Sc<sub>3</sub>AlO<sub>6</sub> (No. 36), temp. 300 K by DFT-r2SCAN => phonon frequency below which 50% of the heat is carried 93 1/cm, phonon frequency below which 90% of the heat is carried 275 1/cm
Ca<sub>3</sub>Cu<sub>2</sub>Zn<sub>2</sub>As<sub>4</sub> (No. 164), holes in the valence band by r²SCAN + SOC (remark: The undoped crystal's own electrons and holes change the coefficient by 10 μV/K or more up to 10¹⁸ per cm³ at 300 K, up to 10¹⁹ at 600 K and up to 10²⁰ at 900 K, and the second set's often at heavier doping and lower temperature too. Those values hang on the gap, and on giving electrons and holes the same relaxation time. r2SCAN usually makes a gap too narrow. HSE06 gives these bands a gap of 0.61 eV) => thermopower S with 1e+18 carriers/cm³ at 600 K 40 uV/K, thermopower S with 1e+19 carriers/cm³ at 600 K 184 uV/K, thermopower S with 1e+20 carriers/cm³ at 600 K 116 uV/K
ZrVSi2O7 (C2), at 600 K by r²SCAN+U => grain-interior phonon thermal conductivity parallel to a at 100 nm grain size 3.2 W/m·K, grain-interior phonon thermal conductivity parallel to b at 100 nm grain size 2.6 W/m·K, lattice thermal conductivity κ<sub>L</sub> of an individual 100 nm crystallite along the c axis 2.9 W/m·K
Ca4ZnO5 (I4) by DFT-r2SCAN => maximum thickness-shear electromechanical coupling coefficient k² 2.1 %, max. e31,f (clamped film) 0.39 C m⁻², max. energy harvesting FoM 1.1 GPa
Sr<sub>2</sub>FeCrAsO<sub>3</sub> (No. 129), temp. 600 K by DFT-r2SCAN => lattice thermal conductivity along the a axis 3.5 W/m·K, phonon thermal conductivity along b 3.5 W/m·K, κ<sub>ph</sub> ∥ c 1.7 W/m·K
ScNiSi (No. 62) by DFT-r2SCAN => first moment of the normalized scandium partial phonon density of states 213 1/cm, first moment of the normalized nickel partial phonon density of states 174 1/cm, first moment of the normalized silicon partial phonon density of states 303 1/cm
AgBSe<sub>2</sub> (No. 2) by HSE06 + SOC => Seebeck coefficient α at 900 K without doping -290 uV/K
HoRh3C (Pm-3m), electrons by DFT-HSE06 => maximum PF/τ at 300 K 1.4 ×10¹⁰ W/(m K² s), maximum PF/τ at 600 K 4.2 ×10¹⁰ W/(m K² s), maximum PF/τ at 900 K 3.5 ×10¹⁰ W/(m K² s)
ScV2Ga4 (I4/mmm) by DFT-r2SCAN => linear strain along a (%) per 1% increase in volume 0.30, percent change in lattice parameter c per 1% change in volume 0.41
NdB3O6 (C2/c) by DFT-r2SCAN => specific heat capacity at constant volume c<sub>V</sub> (T = 298 K) 0.518 J/g·K
bismuthinite (Bi2S3) (Pnma), Bi 4f7/2 core level by DFT-HSE06 => core-electron binding energy (CEBE) measured from the VB top 155.75 eV
CuCo(PO<sub>4</sub>)<sub>2</sub> (No. 11) by r²SCAN+U and HSE06 => highest polar LO phonon frequency 1209 1/cm
Pb5As3O9Cl (P63/m), Pb 4f core level, reference: lead, in space group 225 by DFT-r2SCAN => core-electron binding energy (CEBE) measured from the VB top 136.79 eV, core-electron binding energy shift (ΔCEBE) -0.11 eV, initial-state contribution to the core-level shift -1.74 eV, core-level shift due to final-state effects 1.63 eV
CaIrIn<sub>4</sub> (No. 51) by HSE06 + SOC => undoped thermopower at 300 K with ∇T along a 2 uV/K, undoped thermopower at 600 K with ∇T along a 3 uV/K, undoped thermopower at 900 K with ∇T along a 4 uV/K, thermoelectric power of the undoped crystal parallel to the b axis at 300 K 2 uV/K, thermoelectric power of the undoped crystal parallel to the b axis at 600 K 3 uV/K, thermoelectric power of the undoped crystal parallel to the b axis at 900 K 5 uV/K
MoPt (No. 51) by DFT-r2SCAN => Fermi-level DOS including spin-orbit effects 0.71 per eV per atom
AuAsSe (No. 29), holes in the valence band by HSE06 + SOC => maximum PF/τ at 300 K 16 ×10¹⁰ W/(m K² s), maximum PF/τ at 600 K 36 ×10¹⁰ W/(m K² s), maximum PF/τ at 900 K 51 ×10¹⁰ W/(m K² s)
Cu<sub>2</sub>GaBSe<sub>4</sub> (No. 82), temp. 300 K by DFT-r2SCAN => percentage ratio of third-order to harmonic forces under classical thermal sampling 18, Γ<sub>4ph</sub> as a percentage of Γ<sub>total</sub> for heat-carrying phonons 8, percentage of lattice thermal conductivity from wave-like tunnelling 2
Ta<sub>2</sub>O<sub>5</sub> (No. 12) by DFT-r2SCAN => enthalpy of formation -3.08 eV per atom [experiment: Ta2O5 (phase not stated): formation enthalpy -2060 kJ/mol, or -3.05 eV/atom]
AuSiP (No. 160) by DFT-r2SCAN (remark: without LO-TO splitting) => maximum zone-center phonon frequency (no LO-TO splitting) 558 1/cm
NbTe<sub>3</sub> (No. 63) by DFT-r2SCAN => EPC constant λ 0.49, proportion of the total e-ph coupling strength λ carried by the three lowest-lying branches 20 %, T<sub>c</sub> 0.77 K, superconducting critical temperature T<sub>c</sub> (anisotropic calculation) 0.82 K, superconducting transition temperature from the McMillan formula 0.90 K, Allen-Dynes superconducting critical temperature 0.92 K
Lu<sub>2</sub>MgS<sub>4</sub> thiospinel, temp. 300 K by DFT-r2SCAN => lattice thermal conductivity κ<sub>L</sub> 8.9 W/m·K, lattice contribution to thermal conductivity in the isotopically pure limit 8.9 W/m·K, phonon thermal conductivity κ<sub>ph</sub> in grains of size 100 nm 3.8 W/m·K, lattice thermal diffusivity (D<sub>lat</sub>) 5.5 mm²/s, ρc_v 1.61 MJ/(m³ K), heat-capacity-weighted mean anharmonic linewidth relative to frequency (%) 1.1
Sc<sub>4</sub>Bi<sub>3</sub>Te (No. 65) by PBEsol + SOC => EPC constant λ 0.22, proportion of the total e-ph coupling strength λ carried by the three lowest-lying branches 16 %, T<sub>c</sub> 0.00 K, superconducting critical temperature T<sub>c</sub> (anisotropic calculation) 0.00 K, phonon-enhanced Sommerfeld coefficient 8.5 mJ/(K² mol of formula units), total density of states at E<sub>F</sub> (spin up + spin down) 0.37 per eV per atom
CaAgInF<sub>6</sub> (No. 102) by DFT-r2SCAN => clamped-ion dielectric permittivity ε(∞) 2.29, ionic dielectric constant 4.18, optical index n 1.51, optical anisotropy Δn 0.029, reflectance in the transparent region below the gap 0.042, electronic polarisability 10.2 Å³ per formula unit
BaTeF<sub>6</sub> (No. 43) by DFT-r2SCAN (remark: signs depend on the cell's orientation) => piezoelectric matrix element e<sub>15</sub> (stress-charge form) 0.17 C m⁻², piezoelectric matrix element e<sub>24</sub> (stress-charge form) -0.02 C m⁻², piezoelectric matrix element e<sub>31</sub> (stress-charge form) 0.36 C m⁻², piezoelectric matrix element e<sub>32</sub> (stress-charge form) 0.19 C m⁻², piezoelectric matrix element e<sub>33</sub> (stress-charge form) 0.75 C m⁻²
ZnSnSbP (No. 9), temp. 300 K by r²SCAN+rVV10 => frequency below which phonons contribute 50% of κ<sub>L</sub> in 100 nm grains 55 1/cm, frequency below which phonons contribute 90% of κ<sub>L</sub> in 100 nm grains 116 1/cm
InAl<sub>3</sub>N<sub>4</sub> (No. 8), holes in the valence band by HSE06 + SOC => thermopower S with 1e+18 carriers/cm³ at 300 K 633 uV/K, thermopower S with 1e+19 carriers/cm³ at 300 K 435 uV/K, thermopower S with 1e+20 carriers/cm³ at 300 K 239 uV/K, thermopower S with 1e+21 carriers/cm³ at 300 K 68 uV/K
BaAg<sub>2</sub>SiSe<sub>2</sub>S<sub>2</sub> (No. 5) by r²SCAN+rVV10 and r²SCAN (remark: signs depend on the cell's orientation) => piezoelectric coefficient d<sub>34</sub> -0.6 pC/N, piezoelectric coefficient d<sub>36</sub> -11.6 pC/N
Ag2MgGeS4 (I-4), electrons by HSE06 + SOC => maximum power factor divided by relaxation time at 900 K with a Seebeck coefficient magnitude of at least 100 μV/K 9.8 ×10¹⁰ W/(m K² s)
BaHf(BO3)2 (R-3c) by DFT-r2SCAN => frequency of the most intense Raman mode 383 1/cm, strongest Raman peak area as % of total spectral area 21, Raman scattering efficiency S of the strongest mode 39 ×10⁻⁹ per cm per sr, combined scattering efficiency of all Raman-active modes 180 ×10⁻⁹ per cm per sr, isotropic average of the electronic dielectric tensor 3.20
SrMg<sub>2</sub>Al<sub>2</sub>N<sub>4</sub> (No. 8) by DFT-r2SCAN (remark: signs depend on the cell's orientation) => piezoelectric matrix element e<sub>31</sub> (stress-charge form) -0.54 C m⁻², piezoelectric matrix element e<sub>32</sub> (stress-charge form) -0.04 C m⁻², piezoelectric matrix element e<sub>33</sub> (stress-charge form) 0.54 C m⁻², piezoelectric matrix element e<sub>35</sub> (stress-charge form) -0.17 C m⁻²
cubic SrMnO<sub>3</sub> by r²SCAN+U and HSE06 => static dielectric constant 94.2 [experiment: static permittivity 110 (5 K, dielectric measurement at 1 MHz)]
CaPtF<sub>6</sub> (No. 163), temp. 300 K by DFT-r2SCAN => median free path of the heat carriers 7.8 nm, v<sub>median</sub> of heat-carrying phonons 1.9 km s⁻¹, median lifetime of heat-carrying phonons 4.1 ps